{"compound": "Bi1 Sb1 Te3", "space_group": "R3m", "method": "PET-OMat-S+D3(BJ) (machine-learned potential)", "remark": "without LO-TO splitting", "top zone-centre optical mode [1/cm]": 161, "observed": "Bi1 Sb1 Te3 (alloy, R-3m): highest zone-centre phonon = 155.5 cm⁻¹ (Raman)"}